Calculated properties

formula; space group; case; method; result; expt.
monoclinic BeSiO₃; Cc; -; r2SCAN meta-GGA; magnetic moment 0.00 μB per atom; -
CoFeF6; P2/m; -; r²SCAN+U fit to orders; "magnon bandwidth by the fit to orders 108 meV; Curie-Weiss temperature by the fit to orders -834 K; magnon speed by the fit to orders 30.6 km/s; mean-field Néel temperature by the fit to orders 798 K"; -
rhombohedral AgRuF₆ (silver ruthenium fluoride); R3̄; -; r²SCAN+rVV10; "density 4.84 g/cm³; cohesive energy 3.75 eV/atom"; -
BaCoO2; Cmce; -; r2SCAN meta-GGA; "largest atomic moment 2.23 μB; magnetisation 0.00 T; lead of parallel spins over the best other order -79 meV per magnetic atom"; -
rhombohedral ZrSc₂As₂Se₂; R3̄m; -; r²SCAN+rVV10; volume 22.8 Å³ per atom; -
tetragonal Ti₄TaN₅ (titanium tantalum nitride); I4/mmm; -; r2SCAN meta-GGA; magnetic moment 0.00 μB per atom; -
orthorhombic LiLa₄NiO₈ (lithium lanthanum nickel oxide); Cmmm; double counting: following, kelvin: 600; PBEsol+DMFT at 600 K, paramagnetic; "gap of the paramagnet by DMFT 1.5 eV; paramagnet's largest lasting local moment along one axis by DMFT 1.0 μB; largest instantaneous local moment along one axis by DMFT 1.32 μB"; -
monoclinic Na₄P₂S₆; C2/m; -; r²SCAN+rVV10; "density 2.17 g/cm³; energy above competing phases -46 meV/atom; cohesive energy 3.52 eV/atom"; -
orthorhombic YRhGe (yttrium rhodium germanide); Pnma; compare: elements; DFT (PBEsol); "volume in PBEsol 18.23 Å³ per atom; formation energy in PBEsol -1.030 eV per atom"; -
monoclinic TiH (titanium hydride); C2/m; -; r2SCAN meta-GGA; "density 4.09 g/cm³; cohesive energy 3.88 eV/atom; states at Fermi level 0.563 per eV per atom"; -
orthorhombic Cs₃NiO₃ (cesium nickel oxide); Amm2; -; PBE0; "largest atomic moment 1.79 μB; magnetisation 0.00 T; lead of parallel spins over the best other order -2 meV per magnetic atom"; -
MnPd3N; Pm-3m; -; r2SCAN meta-GGA; volume 14.0 Å³ per atom; -
rhombohedral TlScTe₂ (thallium scandium telluride); R3̄m; -; r²SCAN+rVV10; volume 31.2 Å³ per atom; -
monoclinic BiMnO₃ (bismuth manganese oxide); C2/c; -; DFT (PBE); "largest atomic moment 3.39 μB; magnetisation 0.75 T; size of the spin polarisation at Fermi level 100 %; lead of parallel spins over the best other order 44 meV per magnetic atom"; "saturation moment per atom 0.72 μB (monoclinic distorted perovskite, ceramic, 5 K, magnetometry); BiMnO3 (monoclinic perovskite, C2): ordered moment 3.2 μB (for Mn, 20 K, neutron powder diffraction)"
triclinic KAs₃O₄Cl₂; P1; -; r²SCANh; formation energy -1.34 eV per atom; -
orthorhombic TlLuSn₂S₄ (thallium lutetium tin sulfide); Cmmm; -; r²SCAN+rVV10; "density 6.33 g/cm³; cohesive energy 4.31 eV/atom; states at Fermi level 0.005 per eV per atom"; -
monoclinic C₄N₄Te₄; C2/m; -; HSE06+D3; calculated band gap 1.44 eV; -
Sr2MnTeO6; Fm-3m; -; r²SCAN+U; calculated least direct gap 1.36 eV; -
orthorhombic La₃Sn₂Si (lanthanum tin silicide); Cmcm; -; r2SCAN meta-GGA; formation energy -0.85 eV per atom; -
GdScBi; I4/mmm; -; r2SCAN meta-GGA; volume 27.8 Å³ per atom; -
orthorhombic CaPdTe (calcium palladium telluride); Pnma; -; DFT (PBE); volume 23.4 Å³ per atom; -
MnO(OH); P21; -; r²SCAN+rVV10; formation energy -1.71 eV per atom; MnO(OH) (monoclinic, P21/c): formation enthalpy -577 kJ/mol (298 K)
Lu4CO2Se2; R-3m; -; rev-vdW-DF2; density 9.63 g/cm³; -
orthorhombic Li₈Sb₂Te; Immm; -; r2SCAN meta-GGA; magnetic moment 0.00 μB per atom; -
Mg2TaWN5; Cm; -; HSE06 hybrid DFT; calculated least direct gap 1.99 eV; -
cubic CdKF₃; Pm3̄m; -; PBE0; "calculated least direct gap 7.71 eV; density 4.03 g/cm³; energy above competing phases 24 meV/atom"; -
orthorhombic ScPtCu intermetallic; Pmma; -; r2SCAN meta-GGA; magnetic moment 0.00 μB per atom; -
monoclinic Mg₃Na₂C₆Cl₈; C2/m; -; r²SCAN+rVV10; magnetic moment 0.00 μB per atom; -
triclinic ScV₃O₆ (scandium vanadium oxide); P1; -; r²SCAN+U; "largest atomic moment 1.52 μB; magnetisation 0.00 T"; -
Li2Mn3Cl2F8; Cm; -; r2SCAN meta-GGA; "density 3.08 g/cm³; energy above competing phases 67 meV/atom; cohesive energy 4.14 eV/atom"; -
tetragonal ordered Zr₀.₅Ti₀.₅H₂; P4/mmm; -; HSE06 hybrid DFT; calculated band gap 0.00 eV; -
Ho3HgN; Cmcm; -; r2SCAN meta-GGA; "density 10.91 g/cm³; states at Fermi level 0.50 per eV per atom"; -